Calculated properties

compound; space group; case; functional; remark; calculated band gap [eV]; observed
PbₓZn₁₋ₓTe (x = 0.933); Fm3̄m, No. 225; randomly mixed alloy; HSE06; The cell didn't keep the structure that is given, since its atoms moved up to 1.3 Å from their sites, so its values are those of a distorted form; 1.26; -
PdPtS4; C2/m; -; r2SCAN+rVV10; -; 0.67; -
EuSi₂O₂N₂; P1, No. 1; -; r2SCAN; -; 0.65; -
ZnₓMg₁₋ₓGeP₂ (x = 0.375); I4̄2d, No. 122; randomly mixed alloy; HSE06; -; 2.09; -
CaₓBa₁₋ₓF₂ (x = 0.25); Pnma, No. 62; randomly mixed alloy; HSE06; -; 8.93; -
MgTe0.104Se0.896; P63mc; random alloy; HSE06; -; 3.29; -
LaYₓPd₁₋ₓO₃ (x = 0.5); Pnma, No. 62; randomly mixed alloy; HSE06; -; 1.41; -
Ga1.5Y0.5Se3; Cc; random alloy; HSE06; The cell didn't keep the structure that is given, since its atoms moved up to 1.9 Å from their sites, so its values are those of a distorted form; 2.14; -
kyanite (Al2SiO5); P-1; -; r2SCAN; -; 6.63; band gap 9.4 eV (kyanite, 300 K, normal-incidence specular reflectance)
PbSe0.486Po0.514; Fm-3m; random alloy; HSE06; -; 0.76; -
Sr₂WO₅; Pnma, No. 62; -; r2SCAN; -; 3.34; Sr2WO5 (Pna21): band gap 4.0 eV (powder, UV-vis diffuse reflectance)
CdGeₓSi₁₋ₓAs₂ (x = 0.375); I4̄2d, No. 122; randomly mixed alloy; HSE06; -; 1.11; -
GdTiₓAl₁₋ₓO₃ (x = 0.125); Pnma, No. 62; randomly mixed alloy; HSE06; -; 2.56; -
Y₂.₁₆₇In₃.₈₃₃WO₁₂; R3̄, No. 148; randomly mixed alloy; HSE06; -; 4.14; -
AgTa₂F₁₂; P1̄, No. 2; -; r2SCAN+rVV10; -; 1.27; -
ScSBr; Pmmn, No. 59; -; r2SCAN+rVV10; -; 2.37; -
Cu₃Sb₀.₃₇₅As₀.₆₂₅S₄; I4̄2m, No. 121; randomly mixed alloy; HSE06; -; 0.61; -
AlₓGa₁₋ₓN (x = 0.633); P6₃mc, No. 186; randomly mixed alloy; HSE06; -; 4.60; -
Pt(Se₁₋ₓSₓ)₂ (x = 0.6285); P3̄m1, No. 164; randomly mixed alloy; HSE06; -; 0.82; -
GdVₓAl₁₋ₓO₃ (x = 0.125); Pnma, No. 62; randomly mixed alloy; HSE06; -; 3.12; -
GdVₓGa₁₋ₓO₃ (x = 0.25); Pnma, No. 62; randomly mixed alloy; HSE06; -; 2.96; -
ZnO0.967S0.033; P63mc; random alloy; HSE06; -; 2.47; -
InₓSc₁₋ₓN (x = 0.867); P6₃mc, No. 186; randomly mixed alloy; HSE06; -; 1.32; -
CaₓSr₁₋ₓO (x = 0.631); Fm3̄m, No. 225; randomly mixed alloy; HSE06; -; 5.07; -